BaSr3Zr4O12 (Pm), Sn substituting for Zr (site 1 of 2), 1 in 8 by optPBE-vdW (remark: doubtful: it includes the strain energy of another functional's geometry) -> energy of substitution 5.58 eV
AgAs₂AuCa₂ (P6̄m2, no. 187), (112̄0) surface plane, 8.8 Å thick by DFT-LDA (remark: doubtful: it includes the strain energy of another functional's geometry) -> surface energy γ 1.08 J/m²
Sb₂Te₃ (P3̄m1, no. 164), ultrathin sheet, 1 layer thick by optB88-vdW -> electron affinity 4.54 eV
Cu₂Sc₂Zn (P4/mbm, no. 127), substitutional In impurity at the Zn site, 1 in every 6 substituted by PET-OMat-S (machine-learned potential) -> energy of substitution -0.50 eV
BaPd2Au (R-3m), (11-20) surface, 9.2 Å film by DFT (r2SCAN) -> surface energy γ 0.93 J/m²
CoFe₂Mn₂ (Fmmm, no. 69), (010) surface plane, 7.9 Å thick by WC -> density of states N(E) averaged over approximately EF ± 0.2 eV 1.562 states/eV per atom, near-EF spin polarization 14.02 %, largest atomic spin magnetic moment 2.873 μ_B
PdCuZnAl, (110) film, about 11 Å thick, with Sn for the outermost Al by optB86b-vdW -> density of states N(E) averaged over approximately EF ± 0.2 eV 0.297 states/eV per atom
Al₂CoCu (Fm3̄m, no. 225), (110) surface plane, 8.2 Å thick by DFT (PBEsol) -> density of states N(E) averaged over approximately EF ± 0.2 eV 0.557 states/eV per atom
Sb₂SeTe₂, ultrathin sheet by mTASK -> electron affinity 3.97 eV
MoN (P3m1, no. 156), substitutional Ga impurity at the Mo site, 1 in every 18 substituted by DFT (PBEsol) -> density of states N(E) averaged over approximately EF ± 0.4 eV 0.523 states/eV per atom
O₇Sr₃Ta₂ (I4/mmm, no. 139), substitutional Nb impurity at the Ta site, 1 in every 4 substituted by DFT (PBEsol) -> density of states N(E) averaged over approximately EF ± 0.4 eV 0.224 states/eV per atom
Ag₂Al₂Zn₃ (C2/m, no. 12), substitutional Cd impurity at the Al site, 1 in every 8 substituted by hybrid DFT (HSE06) -> density of states N(E) averaged over approximately EF ± 0.4 eV 0.269 states/eV per atom
N₃Sc₂Zr (Immm, no. 71), (001) surface plane, 4.8 Å thick by DFT (r2SCAN) -> work function φ 2.25 eV
IrMo₃ (Pm3̄n, no. 223), substitutional Ta impurity at the Mo site, with 4.17% tantalum by DFT (PBEsol) (remark: doubtful: the cells may differ in a second way, such as a distortion that only some of them made, so their differences needn't come from the stated change) -> density of states N(E) averaged over approximately EF ± 0.4 eV 1.052 states/eV per atom
ordered In₀.₅Ga₀.₅S (P2₁/m, no. 11), (100) surface plane, 12.7 Å thick by hybrid DFT (HSE06) -> surface energy γ 0.08 J/m²
Hf₂Pt₉Sb (P4/mmm, no. 123), neutral vacancy on the Pt sublattice (site 2 of 4), pure-element reservoirs, 24-atom supercell by PET-OMAD-S (machine-learned potential) -> energy of formation 2.20 eV
Fe₂Ni₅Pt₂, (100)-oriented film, thickness ≈ 12 Å, indices referred to the ordered cell, Pd substituted for the outermost Ni by DFT (r2SCAN) -> magnetization M 1.06 μ_B/atom
Ti3Ir2CoInGaAl (Pm) by DFT (r2SCAN) (remark: doubtful: it includes the strain energy of another functional's geometry) -> excess enthalpy over a mechanical mixture of Amm2 Ti₃Ir₂CoGa₂Al and Amm2 Ti₃Ir₂CoIn₂Al 1.127 meV atom⁻¹
InSn2Te3 (P-3m1), (11-20) surface, 8.8 Å film by MS1 (remark: doubtful: it includes the strain energy of another functional's geometry) -> surface energy γ 0.24 J/m²
Co₄FeHf (F4̄3m, no. 216), neutral interstitial H, pure-element reservoirs, 24-atom supercell by r2SCAN+rVV10 -> energy of formation 0.32 eV
ordered Cs₀.₅K₀.₅C (Pnma, no. 62), (010) surface plane, 11.7 Å thick by DFT (r2SCAN) -> E_vac − E_VBM 3.56 eV
ordered Hf₀.₅Zr₀.₅SeTe (P3̄m1, no. 164) by r2SCAN+D3(BJ) -> lattice parameter a 3.874 angstrom, c 26.02 angstrom
Ge₂SbTe₄ (C2/m, no. 12), (110) surface plane, 11.6 Å thick by hybrid DFT (HSE06) -> density of states N(E) averaged over approximately EF ± 0.2 eV 0.230 states/eV per atom
AgRuTi₄ (P4/mmm, no. 123), (110) surface plane, 6.4 Å thick by mBEEF -> calculated E_gap 0.00 eV
LaGa4Al (Cmcm), (110) surface, 8.6 Å film by SevenNet-0 (machine-learned potential) -> surface energy γ 0.61 J/m²
BeCdHg₃S₅ (P1, no. 1) by hybrid DFT (HSE06) -> mass per unit volume 6.387 g/cm³, mean NN distance 2.337 angstrom, lattice parameter a 5.711 angstrom, lattice parameter b 6.951 angstrom, c 6.958 angstrom, avg. distance from Cd to its 4 NNs 2.548 angstrom
LaCu2F6 (C2/m), (110) surface, 3.7 Å film by DFT (PBEsol) -> largest atomic spin magnetic moment 0.403 μ_B
As₂Ga₄NP (Amm2, no. 38), neutral As-on-Ga antisite (next to 2 As and 2 P), pure-element reservoirs, 32-atom supercell by hybrid DFT (HSE06) (remark: doubtful: it includes the strain energy of another functional's geometry) -> energy of formation 1.46 eV
PtAuBi2 (R-3m), (11-20) surface, 4.0 Å film by DFT (r2SCAN) -> work function φ 4.10 eV
AlC₃Nb₄ (P6₃/mmc, no. 194) by DFT (r2SCAN) -> lattice parameter a 3.142 angstrom, c 24.27 angstrom; vs experiment: a = 3.13, c = 24.121 Å (powder, X-ray diffraction)
CoFe₇ (P6̄m2, no. 187), (112̄0) surface plane, 3.6 Å thick by DFT (PBEsol) (remark: doubtful: the cells may differ in a second way, such as a distortion that only some of them made, so their differences needn't come from the stated change) -> mean NN distance 2.339 angstrom, separation of the film's two opposite outermost atomic planes 2.721 angstrom, minimum distance between any two atoms 2.319 angstrom
BaCuIrRh (R3m, no. 160), (112̄0) surface plane, 4.3 Å thick by DFT (r2SCAN) -> work function φ 3.88 eV